Calculated properties

Q: What does SevenNet-l3i5 (machine-learned potential) give for HfTiMo2O10 (P-1) (+1.6% uniaxial strain along [001])?
A: The average volume per atom is 17 Å³/atom.

Task: estimate the PET-OMat-S+D3(BJ) (machine-learned potential) result for hexagonal N (nitrogen) (#194) (-1% (0001) biaxial strain).
Answer: average volume per atom 22 Å³/atom

Q: What does DFT-PBEsol give for monoclinic ordered Hf0.5Zr0.25Ti0.25O2 (#12)?
A: The average volume per atom is 12 Å³/atom.

Q: What does DFT-PBEsol give for CuZrF6 (P21/c)?
A: The average volume per atom is 14 Å³/atom.

Task: estimate the PET-OMat-S (machine-learned potential) result for hexagonal indium gallium sulfide (InGaS3) (#169).
Answer: average volume per atom 25 Å³/atom

Task: estimate the DFT-r2SCAN result for Gd2S3-type Sc2O3 (Pnma).
Answer: average volume per atom 10 Å³/atom
Experiment gives Sc2O3 (Ia-3) a volume of 11.80 Å³/atom (diffraction).

Q: What does DFT-PBEsol give for monoclinic hafnium zirconium platinum arsenide (HfZr2Pt4As4) (#6)?
A: The average volume per atom is 18 Å³/atom.

Q: What does DFT-PBEsol give for monoclinic ordered Hf0.5Ti0.5TaO4 (#10) (P = 2.5 GPa) (remark: doubtful)?
A: The average volume per atom is 11 Å³/atom.

Task: estimate the GFN1-xTB (tight binding) result for PtPd7 (Cmmm).
Answer: average volume per atom 16 Å³/atom

Task: estimate the DFT-r2SCAN result for monoclinic Mg-Au-Zn compound MgAu2Zn6 (#12).
Answer: average volume per atom 16 Å³/atom

Q: What does DFT-PBEsol give for orthorhombic U-Cu compound UCu2 (#63)?
A: The average volume per atom is 16 Å³/atom.

Task: estimate the MACE-MPA-0 (machine-learned potential) result for Bi2RuTiO6 (C2/m).
Answer: average volume per atom 13 Å³/atom

Q: What does DFT-HSE06 give for trigonal Ni-Cu-Al compound Ni3CuAl2 (#156) (+2.4% (11-20) biaxial strain)?
A: The average volume per atom is 12 Å³/atom.

Q: What does MACE-MPA-0 (machine-learned potential) give for tetragonal La-Mn-Ti-Pb compound LaMnTiPb2 (#119) (remark: not the ground state)?
A: The average volume per atom is 25 Å³/atom.

Q: What does PET-OMat-S (machine-learned potential) give for tetragonal lead cadmium selenide (Pb3CdSe4) (#139) (ordered variant in I4mm)?
A: The average volume per atom is 29 Å³/atom.

Task: estimate the DFT-PBEsol result for hexagonal Mn-Sn compound Mn3Sn (#194).
Answer: average volume per atom 13 Å³/atom

Task: estimate the DFT-PBEsol result for tetragonal CdIn2O4 (cadmium indate) (#111).
Answer: average volume per atom 17 Å³/atom
As measured, CdIn2O4 (Fd-3m) has a volume of 13.75 Å³/atom (diffraction).

Task: estimate the DFT-HSE06 result for cubic lead aluminum bismuth oxide (Pb2AlBiO6) (#225).
Answer: average volume per atom 13 Å³/atom

Task: estimate the DFT-PBEsol result for LaYAl2O6 (Imm2).
Answer: average volume per atom 10 Å³/atom

Q: What does DFT (LDA) give for monoclinic C2 Cu1 N2 Se2 (#12) (P = 0.5 GPa)?
A: The average volume per atom is 16 Å³/atom.

Q: What does PET-OMat-S (machine-learned potential) give for monoclinic ordered Zr0.5Ti0.5PdSi2 (#6) (+1.5% (001) biaxial strain)?
A: The average volume per atom is 16 Å³/atom.

Task: estimate the DFT-r2SCAN result for In5P2Bi2Sb (C2) (-1.5% biaxial strain in the (001) plane).
Answer: average volume per atom 32 Å³/atom

Task: estimate the DFT-r2SCAN result for tetragonal barium scandium lead oxide (Ba6ScPbO2) (#123) (P4/mmm ordered phase, 33% dissimilar pairs).
Answer: average volume per atom 35 Å³/atom

Q: What does DFT (LDA) give for trigonal Ir-Cu-Al compound Ir2Cu3Al3 (#156) (+0.5% (0001) biaxial strain)?
A: The average volume per atom is 14 Å³/atom.

Task: estimate the PET-OMat-S (machine-learned potential) result for monoclinic iron nickel selenide (FeNiSe4) (#14).
Answer: average volume per atom 17 Å³/atom

Q: What does SCAN+rVV10 give for tetragonal calcium niobium oxide (Ca2NbO4) (#139)?
A: The average volume per atom is 13 Å³/atom.

Q: What does r²SCAN+rVV10 give for monoclinic ordered CrBr3.5Cl0.5 (#8)?
A: The average volume per atom is 28 Å³/atom.

Task: estimate the DFT-PBEsol result for tetragonal Ba1 Ca1 Co1 Mn1 O5 (#139) (-1% [001] uniaxial strain) (remark: doubtful).
Answer: average volume per atom 12 Å³/atom

Q: What does DFT-PBEsol give for tetragonal S1 Se1 Zr1 (#115) (+0.5% [100] uniaxial strain)?
A: The average volume per atom is 24 Å³/atom.

Q: What does r²SCAN+rVV10 give for trigonal Pt3 Se5 Te3 V1 (#156)?
A: The average volume per atom is 22 Å³/atom.

Task: estimate the DFT-HSE06 result for CaRh3Ge2 (P6/mmm).
Answer: average volume per atom 17 Å³/atom

Q: What does DFT-PBEsol give for NaUO3 (Pm-3m)?
A: The average volume per atom is 15 Å³/atom.
In experiments on NaUO3 (Pnma), the volume is 14.11 Å³/atom (diffraction).